First-principles data

Heusler MnNi2Al; DFT (LDA); net spin moment 0.98 μ_B/atom
orthorhombic ZrTaGe2 [Pmm2], at 2.5 GPa; DFT-PBEsol; first-shell Zr bond distance (max.) 3.073 Å; relative change in volume ΔV/V_0 -1.644 %
B1 aluminum nitride; GW (G0W0@PBE); computed lowest direct bandgap 6.874 eV; vs measured: AlN (F-43m): smallest direct gap 5.93 eV (film, spectroscopic ellipsometry)
rhombohedral In4AlN5 [R3m]; MACE-MPA-0 (machine-learned potential); volume per atom 15.0 Å³/atom
cubic BZO [Pm-3m]; PET-OMAD-S (machine-learned potential); volume per atom 14.6 Å³/atom; vs measured: volume 14.73 Å³/atom (diffraction)
tetragonal LiAg3Cl2Br2 [P4mm]; PW91; electron effective mass m* 0.26 m_e
trigonal Hg3Se2Te [P-3m1]; PET-OMat-S (machine-learned potential); E_f -0.02 eV per atom
hexagonal Y2ScAlO6 [P-6m2], +0.5% biaxial strain parallel to (0001); DFT (r2SCAN); lowest ω_opt(Γ) (< 0 if imaginary) 105.7 cm-1
monoclinic Mg3CdZn4O8 [Pm]; MACE-MPA-0 (machine-learned potential); volume per atom 12.8 Å³/atom
rutile-type cobalt difluoride, -3% biaxial strain parallel to (001); PBE+U; net spin moment 0.00 μ_B/atom
FeCoO4, sheet, +1% biaxial strain in its plane; DFT (LDA); largest local spin magnetic moment μ_spin 1.702 μ_B; average in-plane stress (tensile positive) 1.008 N/m
Sr2ZrSnO6 [P4/mmm]; DFT (r2SCAN) (remark: doubtful); directional harmonic mean hole mass ⟨1/m_h*⟩⁻¹ 1.166 m_e
GaBP2 [P3m1], +0.5% biaxial strain in the (0001) plane; DFT-PBEsol; a-axis lattice constant 3.509 Å; c 5.907 Å; volumetric mass density 3.756 g cm⁻³; mean distance to the closest neighbouring atom 2.081 Å; minimum distance from B to its nearest neighbors 1.977 Å; first-shell B bond distance (max.) 2.114 Å
monoclinic TiSi2O6 [C2], +0.75% biaxial strain parallel to (001); PET-MAD-S 1.6 (machine-learned potential); lowest ω_opt(Γ) (< 0 if imaginary) 74.86 cm-1
rhombohedral La5YO9 [R3]; SevenNet-0 (machine-learned potential); E_f -3.47 eV per atom
trigonal Mo2ZrVSe8 [P-3m1]; rVV10; volume per atom 22.1 Å³/atom